{"compound": "alpha-Fe", "system": "+2% (001) biaxial strain", "method": "EAM (force field)", "V/N [Å³ per atom]": 12.0, "measured": "unstrained Fe (Im-3m): volume 11.64 Å³/atom (10 K, diffraction)"}
{"compound": "scheelite-type ZrSiO4", "system": "-1% (001) biaxial strain", "method": "rigid-ion Morse (force field)", "V/N [Å³ per atom]": 9.8, "measured": "unstrained ZrSiO4 (I41/a): volume 10.09 Å³/atom (diffraction)"}
{"compound": "CoTi", "space_group": "Pm-3m", "method": "DFT (PBEsol)", "V/N [Å³ per atom]": 12.7}
{"compound": "M'-LuTaO4", "system": "uniaxial [010] strain of -1%", "method": "PET-MAD-S 1.6 (machine-learned potential)", "V/N [Å³ per atom]": 11.7, "measured": "unstrained LuTaO4 (P2/c): volume 11.92 Å³/atom (diffraction)"}
{"compound": "HfNb5CN5", "space_group": "P3m1", "system": "pressure: 4 GPa", "method": "DFT (r2SCAN)", "V/N [Å³ per atom]": 10.8}
{"compound": "Mn6InGaC2", "space_group": "P4/mmm", "method": "DFT (PBE)", "V/N [Å³ per atom]": 11.7}
{"compound": "Co3PdSi4", "space_group": "R3", "method": "DFT (PBEsol)", "V/N [Å³ per atom]": 11.4}
{"compound": "Sr2HfRuO6", "space_group": "P4/mcc", "method": "SevenNet-0 (machine-learned potential)", "V/N [Å³ per atom]": 13.3}